Calculated properties

Zn3SiS2F6 [P-3m1] was studied in CAM-B3LYP, where its calculated band gap equals 7.61 eV.
In the lab, unstrained TiAl (phase not stated) shows a band gap of 0 eV (metallic, no gap). γ-TiAl [P4/mmm] (+3% shear strain between [110] and [001]) was studied in DFT (PBEsol), where its calculated band gap equals 0.00 eV.
Within hybrid DFT (HSE06), KAlSiO4 [I-4] (-1.5% biaxial strain in the (001) plane) is found to have a calculated band gap of 6.49 eV.
Within hybrid DFT (HSE06), La2Co2Sn [R-3m] is found to have a calculated band gap of 0.00 eV.
Ru4CoAl5 [P4/mmm] (on the lattice of Cu4CoAl5) was studied in rMS-RPBEl, where its calculated band gap equals 0.00 eV.
Within hybrid DFT (HSE06), HfTi2PdNi3P4 [Pm] (at 4 GPa) is found to have a calculated band gap of 0.00 eV.
Within vdW-DF2, C7H9NO2S [P1] is found to have a calculated band gap of 4.02 eV.
NiCu4S5 [I-4] was studied in DFT-LDA, where its calculated band gap equals 0.00 eV.
Within hybrid DFT (HSE06), ordered PbS0.25Se0.25Te0.5 [Imma] (Imma order with 46% unlike pairs) is found to have a calculated band gap of 0.97 eV.
Within DD-r2SCANH, CaAu2SiSe4 [I222] is found to have a calculated band gap of 2.68 eV.
Within hybrid DFT (HSE06), LiRuSi2O6 [R3] is found to have a calculated band gap of 2.12 eV.
In experiments on MoO3 (orthorhombic alpha-MoO3, Pnma) at ambient pressure, the band gap is 3.2 eV. β′-MoO3 (at 4.5 GPa) was studied in hybrid DFT (HSE06), where its calculated band gap equals 3.11 eV.
Within hybrid DFT (HSE06), KAg2PO4 [I-42m] is found to have a calculated band gap of 2.44 eV.
wolframite-type MnMoO4 [P2/c] (-2.25% biaxial strain in the (001) plane) was studied in hybrid DFT (HSE06), where its calculated band gap equals 1.36 eV.
Within hybrid DFT (HSE06), ordered BeHg0.5Zn0.5Te0.5Se1.5 [Cm] (+0.8% biaxial strain in the (001) plane) is found to have a calculated band gap of 1.47 eV.
As measured, unstrained UCu2Si2 (I4/mmm) has a band gap of 0 eV (a metal, no gap). UCu2Si2 [P4/nmm] (+1% biaxial strain in the (100) plane) was studied in hybrid DFT (HSE06), where its calculated band gap equals 0.00 eV.